Simulation summary

formula; symmetry; system; measured; functional; result
tetragonal Sr3TiMoO7; I4mm; -1.6% [100] uniaxial strain; -; PET-OMat-S (machine-learned potential); "energy difference ΔE with respect to the unstrained lattice 1.961 meV per atom; stress along the uniaxial loading direction (positive for tension) -3.031 GPa"
orthorhombic Sr10Ge3Si3; F222; -; -; PET-OMAD-S (machine-learned potential); "shear modulus (VRH average) 16.07 GPa; Hill-averaged Young's modulus 39.60 GPa"
monoclinic Ga4PSb2As; Pm; -; -; HSE06; computed lowest direct bandgap 0.803 eV
rhombohedral GaAl3O6; R3; -2% [0001] uniaxial strain; GaAl3O6 (alloy, R-3c): band gap 7.88 eV (film, XPS energy-loss onset); PBE; computed lowest direct bandgap 4.566 eV
cubic MgS; Fm-3m; fixed MgSe cell; -; PBE; "shear modulus (VRH average) 29.08 GPa; Hill-averaged Young's modulus 68.99 GPa; elastic constant C11 56.43 GPa; elastic constant C12 26.73 GPa; elastic constant C44 45.51 GPa"
orthorhombic ZrPN3; Amm2; fixed TiPN3 cell; -; GW (G0W0@PBEsol); computed lowest direct bandgap 2.145 eV
tetragonal Sr2ZrTiO6; P4/mcc; -; -; rigid-ion Morse (force field); "shear modulus (VRH average) 94.79 GPa; Hill-averaged Young's modulus 237.9 GPa; frequency of the highest optical mode at Γ in the computed cell 955.5 cm-1; E − E(I4/m ordering) 9.115 meV per atom; Poisson's ratio (Voigt–Reuss–Hill average) 0.255; aggregate compressional wave velocity V_P 7.458 km/s"
cubic TiNb3Li4; Im-3m; -1% (111) biaxial strain; -; PBEsol; "lattice constant a 6.163 Å; ρ_calc 5.028 g cm⁻³; mean nearest-neighbour (NN) spacing 2.659 Å; smallest first-neighbour distance of lithium 2.659 Å; longest Li bond length in the first coordination shell 2.699 Å; relative change in the (111) interplanar spacing 0.699 %"
hexagonal GdZnTl; P63/mmc; -; -; PBE; largest local spin magnetic moment μ_spin 7.067 Bohr magnetons
trigonal Pb3HfZrRuO9; P3m1; -; -; PBEsol; V/N 13 A^3/atom
trigonal W4Se5Te3; P3m1; -; -; RPBE; hole effective mass (harmonic mean over directions) 0.944 m_e
zinc-blende TaC; -; -; -; SCAN; "near-Fermi-level density of states (DOS, window half-width ≈ 0.2 eV) 0.318 states/eV per atom; average Fermi velocity 7.623 10⁵ m/s"
tetragonal GaAl4Sb5; I-4; -; -; PBE; "ρ_calc 4.322 g cm⁻³; mean nearest-neighbour (NN) spacing 2.696 Å; lattice constant a 9.849 Å; c-axis length 6.229 Å; mean bond length between the Sb site and its 4 nearest neighbours 2.697 Å"
monoclinic MgCd2HgTe4; Pm; -0.75% [010] uniaxial strain; -; PBEsol; "hole effective mass (harmonic mean over directions) 0.154 m_e; energy difference ΔE with respect to the unstrained lattice 0.260 meV per atom; stress along the uniaxial loading direction (positive for tension) -0.294 GPa"
trigonal Ga3AlN4; P3m1; +1% (0001) biaxial strain; -; GFN1-xTB (tight binding); "energy difference ΔE with respect to the unstrained lattice 1.667 meV per atom; average of the two in-plane principal stresses (tension taken as positive) 2.053 GPa"
tetragonal MgZnSe2; P4/mmm; -; -; PET-OMAD-S (machine-learned potential); ΔH_f -0.8 eV per atom